First-principles data

With PBEsol, we obtain for an Au dopant on a Si site (site 2 of 2) in 4H-SiC (substitution level 1/16) a computed widest gap near the Fermi level of 0.707 eV and a computed gap between filled and empty levels of 0.000 eV. When undoped SiC (4H, P63mc) is measured, the band gap is 3.2 eV (298 K).

With HSE12, we obtain for AlLa$_3$MgS$_7$ (P6$_3$, #173) a computed widest gap near the Fermi level of 3.662 eV and a computed gap between filled and empty levels of 3.662 eV.

With evGW@r2SCAN, we obtain for ordered Cd$_{0.5}$Zn$_{0.5}$S (P$\bar{4}$m2, #115) a computed widest gap near the Fermi level of 2.680 eV and a computed gap between filled and empty levels of 2.680 eV.

With PBE0@PBE, we obtain for ZnCd$_3$MgTe$_5$ (Cm, #8) a computed widest gap near the Fermi level of 2.293 eV and a computed gap between filled and empty levels of 2.293 eV.

With HSE06, we obtain for AlIn$_4$As$_4$Sb (I$\bar{4}$m2, #119) a computed widest gap near the Fermi level of 0.482 eV and a computed gap between filled and empty levels of 0.482 eV.

Calculations on an Y dopant on a Sr site in K2NiF4-type TiSr$_2$O$_4$ (substitution level 1/10) with HSE06 (remark: doubtful: the k-mesh, or the interpolation on it, may be too coarse) yield a computed widest gap near the Fermi level of 3.291 eV, a net spin moment of the cell of 0.497 μB and a largest spin moment on one atom of 0.126 μB. Experiment gives undoped TiSr2O4 (I4/mmm) a band gap of 3.52 eV (powder, 295 K, diffuse reflectance).

Calculations on a neutral Hg vacancy in Cu2HgSnS2Se2 (C2) (32-atom cell) with HSE06 yield a computed widest gap near the Fermi level of 0.711 eV and a computed gap between filled and empty levels of 0.000 eV.

With HISS, we obtain for a Sn dopant on a Si site in monoclinic MgBa$_2$Si$_2$O$_7$ (substitution level 1/8) (remark: doubtful: the cell isn't fully relaxed) a computed widest gap near the Fermi level of 6.449 eV and a computed gap between filled and empty levels of 6.449 eV. Experimentally, MgBa2Si2O7 (phase not stated) has a band gap of 7.44 eV (approximate, host of Eu-doped phosphor, photoluminescence excitation).

With MVS, we obtain for TaNa$_2$RbSe$_4$ (I$\bar{4}$2m, #121) a computed widest gap near the Fermi level of 2.761 eV and a computed gap between filled and empty levels of 2.761 eV.

With HSE06, we obtain for a Lu dopant on a Ti site in rhombohedral TiBaO$_3$ (R3m, #160) (substitution level 1/7) (remark: doubtful: a missing or small moment may come from starting with too little spin, or none) a computed widest gap near the Fermi level of 3.906 eV. Experiment gives undoped TiBaO3 (tetragonal perovskite) a band gap of 3.2 eV (approximate value).

Calculations on Cd$_2$Ge$_2$P$_3$As (C2, #5) with r2SCAN0 yield a computed widest gap near the Fermi level of 2.201 eV and a computed gap between filled and empty levels of 2.201 eV.

Calculations on Ga substituting for As (3-fold site) in As2Se3 (C2/m) (1 in 12) with HSE06 yield a computed widest gap near the Fermi level of 1.172 eV and a computed gap between filled and empty levels of 1.172 eV. Experiment gives undoped As2Se3 (amorphous) an optical gap of 1.73 eV (optical absorption and reflectivity).

With HSE06, we obtain for Ga substituting for Ge in GeSi4C5 (C2) (1 in 4) a computed widest gap near the Fermi level of 1.238 eV and a computed gap between filled and empty levels of 0.000 eV.

Calculations on Ag substituting for Cd in CdGeN2 (I-42d) (6.25% Ag) with HSE12s (remark: doubtful) yield a computed widest gap near the Fermi level of 1.329 eV.

Calculations on a Cr dopant on a Si site in high-pressure clinoenstatite (MgSiO$_3$) (C2/c, #15) (substitution level 1/8) with HSE06 yield a computed widest gap near the Fermi level of 4.019 eV, a computed gap between filled and empty levels of 4.019 eV and a net spin moment of the cell of 2 μB. Experiment gives undoped MgSiO3 (enstatite, Pbca) a band gap of 8.8 eV (300 K, normal-incidence specular reflectance).

With HSE06, we obtain for a F dopant on an O site (site 7 of 9) in ScLuLa$_4$O$_9$ (Cm, #8) (substitution level 1/18) a computed widest gap near the Fermi level of 4.078 eV, a computed gap between filled and empty levels of 0.914 eV, a net spin moment of the cell of 1 μB and a largest spin moment on one atom of 0.234 μB.

With HSE06, we obtain for Zn$_5$Mg$_3$Se$_4$Te$_4$ (Pm, #6) a computed widest gap near the Fermi level of 2.008 eV and a computed gap between filled and empty levels of 2.008 eV.

Calculations on Zn$_2$Hg$_2$S$_3$Se (Cm, #8) with B1WC yield a computed widest gap near the Fermi level of 1.315 eV and a computed gap between filled and empty levels of 1.315 eV.

Calculations on PrBa$_2$SbO$_6$ (R$\bar{3}$, #148) with r2SCAN yield a computed widest gap near the Fermi level of 2.270 eV and a computed gap between filled and empty levels of 0.903 eV.

Calculations on a neutral Se vacancy defect (site 1 of 5) in Ga$_4$In$_4$S$_3$Se$_5$ (P3m1, #156) (periodic cell with 48 atoms) with HSE06+D3(BJ) yield a computed widest gap near the Fermi level of 1.322 eV and a computed gap between filled and empty levels of 1.322 eV.

Calculations on Ga$_2$S$_3$ (I4$_1$md, #109) with optPBE-vdW yield a computed widest gap near the Fermi level of 2.524 eV and a computed gap between filled and empty levels of 2.524 eV. As measured, Ga2S3 (Cc) has a band gap of 2.8 eV.

With HISS, we obtain for a neutral F vacancy defect (next to 2 Ni) in a sheet of Bi$_2$NiF$_8$ (periodic cell with 33 atoms) a computed widest gap near the Fermi level of 4.173 eV, a computed gap between filled and empty levels of 0.729 eV, a net spin moment of the cell of 5 μB and a largest spin moment on one atom of 1.815 μB.

Calculations on a neutral O vacancy defect (site 2 of 2) in VCa$_2$O$_3$ (Immm, #71) (periodic cell with 36 atoms) with PBEsol yield a computed widest gap near the Fermi level of 1.054 eV and a computed gap between filled and empty levels of 1.054 eV.

Calculations on Ir substituting for Sr in tetragonal SrTiO3 (I4/mcm) (1 in 8) with N12 yield a computed widest gap near the Fermi level of 0.395 eV and a computed gap between filled and empty levels of 0.395 eV. When undoped SrTiO3 (perovskite, I4/mcm) is measured, the band gap is 3.26 eV (single crystal, 3 K, optical absorption).

With HSE06, we obtain for Br substituting for O (site 3 of 3) in Ba3La4O9 (R3) (1 in 18) a computed widest gap near the Fermi level of 3.859 eV and a computed gap between filled and empty levels of 0.000 eV.

Calculations on wurtz-kesterite SnCoLi$_2$S$_4$ with r2SCAN yield a computed widest gap near the Fermi level of 1.466 eV and a computed gap between filled and empty levels of 1.466 eV. In experiments on it, the band gap is 2.42 eV (monoclinic).

Calculations on neutral antisite Cl on the Br sublattice in Cs$_2$BrClF$_2$ (I4mm, #107) (periodic cell with 30 atoms) with PBEsol yield a computed widest gap near the Fermi level of 2.868 eV and a computed gap between filled and empty levels of 2.868 eV.

With DD-RSH-CAM, we obtain for Zr3TiO8 (Cmmm) a computed widest gap near the Fermi level of 5.364 eV and a computed gap between filled and empty levels of 5.364 eV.

Calculations on a Zr dopant on a Ti site in TiHf$_2$GeO$_8$ (Pmmm, #47) (substitution level 1/4) with CAM-B3LYP yield a computed widest gap near the Fermi level of 6.647 eV and a computed gap between filled and empty levels of 6.647 eV.

With PBE0-1/3, we obtain for a Sb dopant on a Mg site in MgLi$_2$Cl$_4$ (Cmmm, #65) (substitution level 1/4) (remark: doubtful) a computed widest gap near the Fermi level of 3.139 eV.

Calculations on AlInBeSe$_4$ (I$\bar{4}$, #82) with HSE06 yield a computed widest gap near the Fermi level of 2.544 eV and a computed gap between filled and empty levels of 2.544 eV.

With DD-RSH-CAM, we obtain for a Pt dopant on an Y site in rocksalt YN (substitution level 1/16) a computed widest gap near the Fermi level of 0.288 eV, a computed gap between filled and empty levels of 0.000 eV, a net spin moment of the cell of 1 μB and a largest spin moment on one atom of 0.712 μB. Measurements on undoped YN (Fm-3m) find a band gap of 1.5 eV.